Calculated properties

Within r²SCAN, Mg2SiO4 (space group Fd-3m) (+2% biaxial strain in the (110) plane) is found to have a volume of 9.6 Å³/atom. Measurements on unstrained Mg2SiO4 (Fd-3m) find a volume of 9.36 Å³/atom (diffraction). LaTi2Si2N (space group I4/mmm) (keeping the LaRu2Si2N lattice) was studied in r²SCAN (remark: doubtful: the average over energy may be far from the value at the Fermi level itself, and can even change the other way), where its density of states within about 0.2 eV of the Fermi level equals 0.987 states/eV per atom. La2AlInO6 (space group P21/c) was studied in r²SCAN, where its hole mass (harmonic mean over directions) equals 1.436 m_e. Mo2Ru3Ir2Rh (space group Amm2) was studied in HSE, where its calculated band gap equals 0.00 eV. InGa5As6 (space group P-4m2) was studied in HSE, where its calculated smallest direct gap equals 1.102 eV. LaZnSi (space group P-6m2) ((0001) biaxial strain, ε = +1%) was studied in r²SCAN-L, where its volume equals 22.7 Å³/atom. Within PET-OMat-S (machine-learned potential), zinc-blende BeS (space group F-43m) (+3% biaxial strain in the (001) plane, other dimensions held) (remark: without LO-TO splitting) is found to have a highest zone-center phonon of 514 cm-1. ordered Mg0.5Zn0.5Rh (space group Fm-3m) was studied in r²SCAN+SOC, where its volume equals 13.9 Å³/atom. Within HISS, In3AlP2Sb2 (space group P3m1) is found to have an elastic constant C13 of 33.49 GPa, an elastic constant C33 of 134.9 GPa, an elastic constant C44 of 25.98 GPa, a Poisson's ratio (Hill average) of 0.280, a Vickers hardness (empirical estimate) of 4.820 GPa and a longitudinal speed of sound in a polycrystal of 4.578 km/s. Ba2Ca4P2SbAs (space group I4mm) was studied in PET-OMAD-S+D3(BJ) (machine-learned potential), where its formation energy equals -1.00 eV/atom. KZrPO5 (space group C2/c) was studied in r²SCAN, where its volume equals 13.7 Å³/atom. Within r²SCAN, CdBePH (space group P3m1) is found to have a lowest optical phonon at the zone centre (negative if imaginary) of 73.76 cm⁻¹.